Within PBEsol, CuCdBa (space group P-6m2) is found to have a volume of 28 Å³/atom.

Within SOGGA, Ca2Ba2As2O (space group I4/mmm) is found to have a volume of 26 Å³/atom.

Within PET-OMat-S+D3(BJ) (machine-learned potential), InSbS3 (space group Cmc21) (uniaxially strained by +1.2% along [010]) is found to have a volume of 24 Å³/atom.

Within r2SCAN, L21 AlCo2Ti is found to have a volume of 12 Å³/atom.

Zr2MoN (space group Immm) was studied in HSE06, where its volume equals 17 Å³/atom.

Co8B3C (space group P422) was studied in LDA, where its volume equals 8 Å³/atom.

pyrite-type magnesium fluoride (pressure: 4 GPa) was studied in PET-OMat-S (machine-learned potential), where its volume equals 10 Å³/atom. Experiment gives MgF2 (P42/mnm) at ambient pressure a volume of 10.88 Å³/atom (diffraction).

Within r2SCAN, AlFe2Si (space group P4/mmm) is found to have a volume of 11 Å³/atom.